Calculated properties

* PbCuY [P6₃/mmc, hexagonal]: r²SCAN (remark: without LO-TO splitting) highest zone-center phonon 184 cm⁻¹
* CoPd₆Si₇ [P4/mmm, tetragonal]: PBEsol elastic constant C33 211.5 GPa, elastic constant C44 45.84 GPa, Poisson's ratio (Hill average) 0.410, longitudinal speed of sound in a polycrystal 5.364 km/s, transverse speed of sound in a polycrystal 2.099 km/s, elastic Debye temperature 298.9 K
* Zr₂HfS₂Se₄ [P3m1, trigonal]: r2SCAN+D3(BJ) lattice constant a 3.731 Å, lattice constant c 18.22 Å, density 5.604 g/cm³, mean distance to the nearest neighbour 2.624 Å
* Al₂NiPt [Pm-3m, cubic]: r²SCAN density of states within about 0.4 eV of the Fermi level 0.404 states/eV per atom
* cubic antiperovskite Sr₃SiO: SCAN volume 25.5 Å³ per atom; vs experiment: Sr3SiO (Pnma): volume 25.54 Å³/atom (diffraction)
* Cu2ZnSnS2Se2 [P1], P1 order with 50% unlike pairs: r²SCAN density 5.167 g/cm³, mean distance to the nearest neighbour 2.343 Å, lattice constant a 6.798 Å, lattice constant b 6.812 Å, lattice constant c 7.852 Å
* ordered In₀.₂Ga₀.₈P [Cm, monoclinic]: MACE-MPA-0 (machine-learned potential) bulk modulus 77 GPa
* InTi₅ [Cmmm, orthorhombic]: MACE-MPA-0 (machine-learned potential) formation energy -0.09 eV per atom
* Sn₄Au₂Ni [R-3m, rhombohedral], on the lattice of PdAu2Sn4: r²SCAN mean distance to the nearest neighbour 2.712 Å, mean distance from the Ni site to its 8 nearest neighbours 2.722 Å
* CdRh₆Ir [P4/mmm, tetragonal]: PBEsol shear modulus (Hill average) 132.9 GPa, Young's modulus (Hill average) 340.6 GPa, elastic constant C11 407.2 GPa, elastic constant C12 194.3 GPa, elastic constant C13 189.3 GPa, elastic constant C33 374.1 GPa
* InWBa₂O₆ [Fm-3m, cubic]: r²SCAN density of states within about 0.2 eV of the Fermi level 0.794 states/eV per atom, shear modulus (Hill average) 74.19 GPa, Young's modulus (Hill average) 193.1 GPa, elastic constant C11 262.5 GPa, elastic constant C12 112.0 GPa, elastic constant C44 73.50 GPa
* W₂NiLa₂Sr₂O₁₂ [R-3m, rhombohedral], at 5 GPa: r²SCAN magnetic moment 0.11 μB per atom; vs experiment: W2NiLa2Sr2O12 (R-3) at ambient pressure: saturation moment per atom 0.1016 μB (powder, 2 K, SQUID saturation magnetization)
* ordered Ga₀.₆₂₅Al₀.₃₇₅As [R3m, rhombohedral], R3m order with 25% unlike pairs: PBEsol energy relative to the R3m order with 38% unlike pairs -0.740 meV/atom
* Zr₄NO [I4₁md, tetragonal], -3% uniaxial strain along [001], other dimensions held: MACE-MPA-0 (machine-learned potential) energy relative to the unstrained cell 13.13 meV/atom, uniaxial stress, positive in tension -8.752 GPa
* Sn₂FeRhSr₂ [P-4m2, tetragonal]: PBEsol (remark: not the ground state) formation energy -0.39 eV per atom
* Ga₇P₂As₂Sb₃ [R3m, rhombohedral]: PBEsol formation energy -0.20 eV per atom
* MgCoV₂ [F-43m, cubic]: PET-OMat-S (machine-learned potential) bulk modulus 127 GPa
* W₃Ta₂Ge [Cmmm, orthorhombic]: PET-OMAD-S (machine-learned potential) (remark: without LO-TO splitting) highest zone-center phonon 208 cm⁻¹
* Cu2InAlSe4 [Aem2]: r2SCANh calculated smallest direct gap 0.616 eV
* Mg₃TeSe₂ [Immm, orthorhombic]: PBEsol calculated smallest direct gap 0.815 eV
* Ni₄Co₃Fe [Immm, orthorhombic], +0.8% biaxial strain in the (100) plane: r²SCAN density of states within about 0.2 eV of the Fermi level 0.797 states/eV per atom, spin polarisation near the Fermi level -65.72 %, largest spin moment on one atom 2.959 μB, energy relative to the unstrained cell 0.910 meV/atom, mean in-plane stress, positive in tension 1.607 GPa
* Bi₂Ru [Pnnm, orthorhombic]: HSE06 elastic Debye temperature 278.6 K
* MnCu2Ga [Fm-3m], started as I4/mmm: LDA calculated band gap 0.00 eV
* orthorhombic CaVO3 [Pnma], at 2 GPa: MACE-MPA-0 (machine-learned potential) volume 11.2 Å³ per atom
* Al₆CuRh₂Pt₃ [Cmmm, orthorhombic]: AM05 density of states within about 0.4 eV of the Fermi level 0.313 states/eV per atom
* AlIn₅P₆ [Pm, monoclinic]: PET-MAD-S 1.6 (machine-learned potential) formation energy -0.42 eV per atom
* Rb4AgH5 [R-3m]: HSE06 calculated smallest direct gap 2.618 eV
* CuAlCo₅ [I4mm, tetragonal]: HSE06 (remark: doubtful: the run may have ended in a false, metastable or unconverged electronic or spin state) magnetic moment 1.28 μB per atom
* D022 Al₃Ta [I4/mmm, tetragonal]: mBEEF formation energy -0.34 eV per atom; vs experiment: formation enthalpy -95.3 kJ/mol (298 K, Knudsen effusion mass spectrometry)
* SrO₂ [C2/c, monoclinic]: r²SCAN volume 15.1 Å³ per atom; vs experiment: SrO2 (I4/mmm): volume 13.76 Å³/atom (diffraction)
* Zn₂SmGe₂ [I4/mmm, tetragonal], on the lattice of SmAg2Ge2: PBEsol+SOC magnetic moment 1.18 μB per atom
* Mg3CdPbSeTe4 [Cm]: GAM shear modulus (Hill average) 8.05 GPa, Young's modulus (Hill average) 22.14 GPa, Poisson's ratio (Hill average) 0.374, longitudinal speed of sound in a polycrystal 3.030 km/s, transverse speed of sound in a polycrystal 1.359 km/s